tetragonal HfO6Pb2Sn [P4mm], P4mm chemical order, 33% hetero-pairs | GGA-PBEsol | volume 13.9 Å³/atom
MnPtTe2 [Imm2] | PET-OMat-S (machine-learned potential) | bulk modulus 70 GPa
trigonal C3GeHf3Sn [P3m1], external pressure of 6 GPa | GGA-PBEsol | lattice constant a 3.807 Å | lattice constant c 10.70 Å | density 9.434 g/cm³ | mean distance to the nearest neighbour 2.224 Å
rhombohedral BiKO2 [R-3m] | PBE+D4 | volume 17.7 Å³/atom [observed: BiKO2 (C2/c): volume = 18.92 Å³/atom (diffraction)]
Co2Pt3PdNi2 [Pmm2] | revTPSS | density of states within about 0.2 eV of the Fermi level 1.106 states/eV per atom | spin polarisation near the Fermi level -60.81 % | largest spin moment on one atom 2.004 μB
orthorhombic NbW [Cmmm], -1.5% uniaxial deformation along [010] | optB88-vdW (remark: without LO-TO splitting) | highest zone-center phonon 226 cm-1
trigonal CdEuP2Zn [P3m1], (11-20) in-plane biaxial strain of +1.5% | MACE-MPA-0 (machine-learned potential) | energy relative to the unstrained cell 3.281 meV/atom | mean in-plane stress, positive in tension 1.581 GPa
orthorhombic Cu2Mg3O5 [Immm] | HSE | magnetic moment 0.20 μB/atom
monoclinic AlInN3Sc [Cm], -3.6% (001) biaxial strain, out-of-plane dimension fixed | GGA-PBEsol | mean distance to the nearest neighbour 2.065 Å | shortest distance from N to its first shell of neighbours 1.984 Å | longest distance from N to its first shell of neighbours 2.319 Å
monoclinic Hg5MnSe2Te4 [Cm] | MACE-MPA-0 (machine-learned potential) (remark: without LO-TO splitting) | highest zone-center phonon 185 cm-1
monoclinic C3Ge3Si4Sn2 [Cm], (010) in-plane biaxial strain of +2.4% | PET-OMat-S (machine-learned potential) | energy relative to the unstrained cell 9.755 meV/atom | mean in-plane stress, positive in tension 3.520 GPa
Ir3Te5Se [Cm], +0.8% biaxial strain in the (010) plane | GGA-PBE | lattice constant a 20.07 Å | lattice constant b 4.000 Å | lattice constant c 5.404 Å | density 9.908 g/cm³ | mean distance to the nearest neighbour 2.628 Å | shortest distance from Ir to its first shell of neighbours 2.566 Å
rhombohedral ordered Zr0.5Ti0.5Ge [R-3m], +0.8% uniaxial deformation along [0001] | rev-vdW-DF2 | density of states within about 0.2 eV of the Fermi level 0.280 states/eV per atom | energy relative to the unstrained cell 0.216 meV/atom | uniaxial stress, positive in tension 0.331 GPa
tetragonal AuBi3 [P4/mmm], external pressure of 2 GPa | r2SCAN+D3(BJ) | density of states within about 0.2 eV of the Fermi level 0.429 states/eV per atom | mean Fermi velocity 11.64 10⁵ m/s
rhombohedral C4Hf2MoNb [R3m] | PET-OMat-S (machine-learned potential) | formation energy -0.64 eV/atom
trigonal Mo4N6WZr [P3m1], external pressure of 4 GPa | rev-vdW-DF2 | density of states within about 0.4 eV of the Fermi level 0.409 states/eV per atom